Calculated properties

* ordered In₀.₅Ga₀.₅N in No. 156, +2.4% (0001) biaxial strain, out-of-plane dimension fixed: GGA-PBEsol energy difference ΔE with respect to the unstrained lattice 15.00 meV atom⁻¹, average in-plane stress (tensile positive) 7.698 GPa
* Al2BAs3 in I-4m2: GGA-PBEsol lowest optical phonon frequency at Γ (imaginary shown as negative) 79.84 cm^-1, orientation-averaged phonon thermal conductivity at 300 K 40.19 W/(m·K), κL perpendicular to c at 300 K 46.83 W/(m·K), mean κ_lat of the monoisotopic crystal at T = 300 K 40.54 W/(m·K)
* 1T-LiTiS2 in P-3m1, +0.8% biaxial strain in the (11-20) plane: GGA-PBEsol DOS within ~0.2 eV of EF 0.489 states/eV per atom, Fermi-surface average of vF 3.882 10⁵ m/s, ħω_p (directional average) 3.862 eV, direction-averaged ρλ 14.33 10⁻¹⁶ Ω m², energy difference ΔE with respect to the unstrained lattice 0.968 meV atom⁻¹, average in-plane stress (tensile positive) 1.227 GPa
* cadmium telluride: PBE0 theoretical direct band gap 2.083 eV [measured: band gap 1.5 eV (sphalerite, at Γ)]
* hexagonal close-packed rhenium, (101̄0) biaxial strain, ε = -1.5%: GGA-PBE atomic volume 14.7 Å³/atom [measured: unstrained Re (P63/mmc): volume 14.71 Å³/atom (diffraction)]
* zirconium tungsten nitride ZrWN in No. 156: GGA-PBEsol C13 177.7 GPa, C33 440.7 GPa, C44 111.0 GPa, ħω_p (directional average) 4.983 eV, ħω_p,ab 4.798 eV, Drude ħω_p (c-axis component) 5.335 eV
* TaW3 in Pm-3m: optB86b-vdW atomic volume 16.8 Å³/atom
* CdCl2 in R-3m, at 3 GPa: HSE06@PBE theoretical bandgap 4.70 eV [measured: CdCl2 (R-3m) at ambient pressure: band gap 6.4 eV (single crystal, near-normal-incidence reflectance)]
* GaBAs₂ in No. 115: GGA-PBEsol B0 97 GPa
* rhombohedral Al4C3 in R-3m: GGA-PBEsol GH 114.2 GPa, VRH Young's modulus 278.6 GPa, C11 330.4 GPa, C12 120.3 GPa, C13 54.67 GPa
* calcium zinc nitride Ca₂ZnN₂ in No. 139, (001) biaxial strain, ε = +0.8%: PET-MAD-S 1.6 (machine-learned potential) energy difference ΔE with respect to the unstrained lattice 1.075 meV atom⁻¹, average in-plane stress (tensile positive) 1.324 GPa
* Si₂CSn in No. 42: PET-OMat-S (machine-learned potential) B0 93 GPa